First-principles data

Ta9Au2 (P4/nmm) was studied in r2SCAN meta-GGA, where its volume equals 17.8 Å3/atom.
Within r2SCAN meta-GGA, Sc2Rh3Ga9 (C2/c) is found to have a volume of 15.7 Å3/atom.
MgSc4ZrN6 (C2/m) was studied in r2SCAN meta-GGA, where its volume equals 11.4 Å3/atom.
Within HSE06 hybrid DFT, GaSnTaO6 (Pbcn) is found to have a volume of 11.0 Å3/atom.
Within r2SCAN meta-GGA, Mn₃N (I4/mmm) is found to have a volume of 12.1 Å3/atom.
When Nb2O5 (C2/c) is measured, the volume is 11.91 Å³/atom (diffraction). B-Nb₂O₅ was studied in rev-vdW-DF2, where its volume equals 12.1 Å3/atom.
When LiIrIn2 (Fm-3m) is measured, the volume is 16.88 Å³/atom (diffraction). LiIrIn2 (Fm-3m) was studied in DFT (PBEsol), where its volume equals 16.7 Å3/atom.
Li6CdGe3Te2Se4S4 (P1) was studied in r2SCAN meta-GGA, where its volume equals 23.9 Å3/atom.
Within r2SCAN meta-GGA, Al₁₇O₂₄(AsO₄) (R3) is found to have a volume of 9.4 Å3/atom.
Measurements on InVO4 (Cmcm) find a volume of 13.53 Å³/atom (diffraction). Within r2SCAN+rVV10, wolframite-type InVO4 (P2/c) is found to have a volume of 10.9 Å3/atom.
KAcTe2 (Fd-3m) was studied in r2SCAN+rVV10, where its volume equals 40.6 Å3/atom.
Within r2SCAN+rVV10, LiBaTeF (P4/nmm) is found to have a volume of 24.4 Å3/atom.
Rh₂W₃O₁₂ (R3̄) was studied in r2SCAN+U, where its volume equals 17.1 Å3/atom.
Within r2SCAN meta-GGA, Ti₄Pt₂B₉ (P3m1) (spin polarization neglected) is found to have a volume of 9.4 Å3/atom.
Within DFT (PBEsol), CdSnF4 (Pnna) is found to have a volume of 15.1 Å3/atom.
Within r2SCAN meta-GGA, TlScS₂ (P6₃/mmc) is found to have a volume of 23.2 Å3/atom.
Within r2SCAN+rVV10, SnIr₂Te₂Se (P2₁) is found to have a volume of 21.2 Å3/atom.
Sc₂(NH₂)F₅ (C2) was studied in r2SCAN meta-GGA, where its volume equals 12.3 Å3/atom.
Within r2SCAN meta-GGA, W₄Co₄B₃C (Pm) is found to have a volume of 10.0 Å3/atom.
CaNi₅ (F4̄3m) was studied in r2SCAN meta-GGA, where its volume equals 13.1 Å3/atom.
Within r2SCAN meta-GGA, In₂Al₂C (P3̄m1) is found to have a volume of 17.7 Å3/atom.
YPd6Sn (Fm-3m) was studied in r2SCAN meta-GGA, where its volume equals 16.6 Å3/atom.
chalcopyrite CuAlTe₂ was studied in DFT (PBEsol), where its volume equals 26.8 Å3/atom.
Within r2SCAN meta-GGA, KCuCO3 (C2/m) is found to have a volume of 13.9 Å3/atom.
Rb₂LiAlF₆ (Fm3̄m) was studied in r2SCAN meta-GGA, where its volume equals 13.2 Å3/atom.
ZnBe₃Te₄ (P3m1) was studied in r2SCAN+rVV10, where its volume equals 23.8 Å3/atom.
In experiments on CuSbS2 (Pnma), the volume is 20.69 Å³/atom (diffraction). Within rev-vdW-DF2, chalcostibite CuSbS₂ (Pnma) is found to have a volume of 20.9 Å3/atom.
MgSc₂Se₄ (Cmcm) was studied in r2SCAN meta-GGA, where its volume equals 22.6 Å3/atom.
Hf₃Pb₂N₂ (R3̄m) was studied in r2SCAN meta-GGA, where its volume equals 18.5 Å3/atom.
Within r2SCAN meta-GGA, CsRbLa₂Th₂Ti₂O₁₂ (P4̄) is found to have a volume of 14.9 Å3/atom.
Mg₂NiO₃ (Immm) was studied in HSE06 hybrid DFT, where its volume equals 9.2 Å3/atom.
NiZn₂ (Cmcm) was studied in r2SCAN meta-GGA, where its volume equals 12.2 Å3/atom.